- Sn7GeAs8Se8 (P2): DFT-LDA V/N 26.7 A^3/atom
- IrIn<sub>6</sub> (P4/mmm): r2SCAN+SOC (remark: doubtful) N(E) within ~0.2 eV of E<sub>F</sub> 0.476 states/eV per atom
- Cr<sub>3</sub>Co<sub>6</sub>InGa<sub>2</sub> (Immm): GGA-PBEsol K<sub>0</sub> 216 GPa
- C<sub>2</sub>HgN<sub>2</sub> (I-42d), under an applied pressure of 2 GPa: r2SCAN+D3(BJ) V/N 17.8 A^3/atom; vs experiment: C2HgN2 (I-42d) at ambient pressure: volume = 20.64 Å³/atom (diffraction)